Calculated properties

formula, space group, system, functional, remark, result, experiment
intermetallic IrPdZnGa, F4̄3m, -, HSE06, -, computed bandgap 0.00 eV, -
intermetallic NiInBi, P6₃mc, -, PBEsol, without LO-TO splitting, top zone-centre optical mode 186 cm-1, -
intermetallic PtPd₂, I4/mmm, -, PBEsol, -, volume 14.7 Å³ per atom, -
BeCd3S2Se2, R3m, -, optB86b-vdW, -, volume 24.2 Å³ per atom, -
MgLiFrTeSe, C222₁, -, PBEsol, -, polycrystalline shear modulus in the Voigt-Reuss-Hill approximation 11.49 GPa; Young's modulus (Voigt–Reuss–Hill average) 29.20 GPa; Poisson's ratio ν_H in the Hill approximation 0.271; longitudinal sound velocity v_l (polycrystalline) 2.708 km/s; transverse wave speed c_T in a polycrystalline solid 1.518 km/s, -
hexagonal zinc sulphide, -, -3% strain applied along the [11̄00] axis, HSE06, -, computed min. direct gap 3.367 eV, "unstrained ZnS (2H, P63mc): band gap 3.91 eV (2 K, gap at Gamma)"
intermetallic MgZrZn₆, P4/mmm, -, PET-OMat-S (machine-learned potential), without LO-TO splitting, top zone-centre optical mode 245 cm-1, -
intermetallic ScZrCoZn, P4mm, [001]–[100] shear strain: +4.5%, HSE06, -, magnetic moment per atom 0.24 μ_B/atom, -
aluminum arsenate, I4̄, -, PBEsol, without LO-TO splitting, top zone-centre optical mode 937 cm-1, -
barium indium oxide (BaIn₂O₂), I4₁/amd, -, r²SCAN, -, mass per unit volume 5.627 g cm⁻³; ⟨d_NN⟩ 2.235 Å; length of lattice vector a 6.768 Å; unit-cell parameter c 10.28 Å; average of the 2 shortest interatomic distances from the In site 2.168 Å, -
SrSnO3, Cmcm, -0.8% uniaxial strain along [100], rigid-ion Morse (force field), -, volume 13.3 Å³ per atom, unstrained SrSnO3 (Pnma): volume 13.13 Å³/atom (diffraction)
intermetallic YPd₂Sn, Fm3̄m, at a pressure of 7.5 GPa, SOGGA, -, volume 17.6 Å³ per atom, YPd2Sn (Fm-3m) at ambient pressure: volume 18.96 Å³/atom (diffraction)
TaBrCl, P3m1, -, r²SCAN+D3(BJ), "doubtful: the cells may be in different spin or electronic states, so their differences needn't come from the stated change", lowest q = 0 optical phonon frequency ν_opt (minus sign if imaginary) 138.8 cm-1, -
lithium barium antimonide (LiBaSb), P6₃/mmc, -, evGW0@r²SCAN, -, computed bandgap 1.52 eV, -
CGe₄Si, P3m1, -, r²SCAN, -, formation enthalpy 0.41 eV per atom, -
Cd₇STe₆, R3̄m, -, r²SCAN, -, mass per unit volume 6.974 g cm⁻³; ⟨d_NN⟩ 2.981 Å; length of lattice vector a 4.229 Å; unit-cell parameter c 73.06 Å; average of the 6 shortest interatomic distances from the Cd site 3.000 Å, -